Calculated properties

Within DFT-HSE06, an Au dopant on a Pt site in La1 Li1 Pt1 Sn1 (space group F-43m, #216) (site fraction 1/8) (remark: doubtful: it includes the strain energy of another functional's geometry) is found to have a ΔE_sub of 1.4 eV.
Within DFT-HSE06, a Cd dopant on a Sc site (site 3 of 3) in Al1 N6 Sc5 (space group P-3m1, #164) (site fraction 1/20) is found to have a calculated max. energy gap near EF of 1.343 eV and a calculated E_LUMO − E_HOMO of 0.000 eV.
Within HSEsol, Cu4 Pd4 Pt1 (space group I4/mmm, #139) is found to have a DOS near EF (about ±0.2 eV) of 0.342 states/eV per atom.
Within MS0, a (100) slab of B2 N1 P1 (space group Pmn21, #31) (4.3 Å thick film) (remark: doubtful: it includes the strain energy of another functional's geometry) is found to have an E_surf of 0.8 J/m^2.
Within PET-OMat-S+D3(BJ) (machine-learned potential), a (100) slab of Ag1 P1 S4 Zn1 (space group I-4, #82) (11.3 Å thick film) is found to have an E_surf of 0.4 J/m^2.
Within AM05, a (10-10) slab of Bi1 Mg5 (space group P-62m, #189) (14.4 Å thick film) is found to have a DOS near EF (about ±0.2 eV) of 0.528 states/eV per atom.
A sheet of Sn2PtS5Se (space group Cm) (1 layer) was studied in HSE06+D3(BJ), where its calculated lowest direct bandgap equals 2.692 eV.
Within r2SCAN+rVV10, α-molybdenum(VI) oxide (space group Pnma, #62) is found to have a calculated max. energy gap near EF of 2.315 eV and a calculated E_LUMO − E_HOMO of 2.315 eV. Experiment gives MoO3 (Pnma) a band gap of 2.8 eV (powder, diffuse reflectance).
Within LDA+U, a Mn dopant on a Ti site in cubic STO (space group Pm-3m, #221) (site fraction 1/8) is found to have a net μ_spin per cell of 3 Bohr magnetons and a maximum atom-resolved spin moment of 2.893 Bohr magnetons.
Within HISS, a (10-10) slab of Al3 Cu1 Nb2 (space group P63/mmc, #194) (13.3 Å thick film) is found to have a workfunction of 4.2 eV.
Within DFT-PBEsol, ordered Na0.625Li0.375 (space group Im-3m, #229) is found to have a DOS near EF (about ±0.4 eV) of 0.485 states/eV per atom.
A (110) slab of Pd1 Si1 Ti1 (space group Pnma, #62) (8.0 Å thick film) was studied in DFT-r2SCAN, where its mean nearest-neighbour distance equals 2.436 Å, its slab thickness between the outermost nuclei equals 7.335 Å and its shortest interatomic contact equals 2.327 Å.
Within TASK, a Sn dopant on a Mo site in scheelite-type barium molybdate (site fraction 1/8) is found to have a calculated max. energy gap near EF of 4.291 eV and a calculated E_LUMO − E_HOMO of 0.000 eV. Experiment gives BaMoO4 (I41/a) an optical gap of 4.43 eV (at an unstated temperature, by optical absorption, on a single crystal).
Within DFT-PBEsol, ordered Cd0.6Zn0.4Se0.2S0.8 (space group Cm, #8) is found to have a me* of 0.11 m0.
Within DFT-r2SCAN, the (110) surface of AgAu3Sn (space group C2/c) (9.1 Å film) (remark: doubtful: it includes the strain energy of another functional's geometry) is found to have an E_surf of 0.6 J/m^2.
ordered Ga3.5Al3.5O6F (space group P-1, #2) (pair in the close arrangement) was studied in DFT-PBEsol (remark: doubtful), where its binding energy Eb of the defect pair (negative for attraction) equals -0.067 eV.
Ag1 As2 K2 Li1 Rb2 (space group P-1, #2) was studied in WC (remark: doubtful: it includes the strain energy of another functional's geometry), where its ΔEf equals -0.4 eV/atom.
Bi3 Cr1 Pd12 (space group P4/mmm, #123) was studied in DFT-r2SCAN, where its DOS near EF (about ±0.4 eV) equals 0.575 states/eV per atom, its spin polarization ratio near the Fermi energy equals 29.12 % and its maximum atom-resolved spin moment equals 3.684 Bohr magnetons.
Within DFT-HSE06, the (001) surface of Fe5C2 (space group C2/c) (9.7 Å film) is found to have a DOS near EF (about ±0.2 eV) of 0.251 states/eV per atom, a spin polarization ratio near the Fermi energy of -35.06 % and a maximum atom-resolved spin moment of 3.017 Bohr magnetons.
Within PET-MAD-S 1.6 (machine-learned potential), a (100) slab of ordered In0.8Al0.2P0.2As0.8 (space group I-4m2, #119) (8.4 Å thick film) is found to have an E_surf of 0.6 J/m^2.
Within DFT-r2SCAN, a Cl dopant on an O site (3-fold site) in Mg1 Ni4 O8 (space group R-3m, #166) (site fraction 1/16) (remark: not the ground state) is found to have a ΔE_sub of 0.9 eV.
Ga substituting for Si in Co3Al3Si (space group R-3m) (1 in 4) was studied in DFT-PBEsol, where its ΔE_sub equals 0.4 eV.
Within DFT-HSE06, Ca1 Cl6 Sb1 Tl1 (space group P312, #149) is found to have a calculated band-gap energy of 4.0 eV.
K1 Te2 Tl1 (space group I4/mcm, #140) was studied in DFT-PBEsol, where its polycrystalline shear modulus in the Voigt-Reuss-Hill approximation equals 8.74 GPa, its Hill Young's modulus EH equals 22.66 GPa, its elastic tensor component C11 equals 31.79 GPa, its elastic tensor component C12 equals 13.34 GPa, its elastic tensor component C13 equals 9.03 GPa and its elastic tensor component C33 equals 41.22 GPa.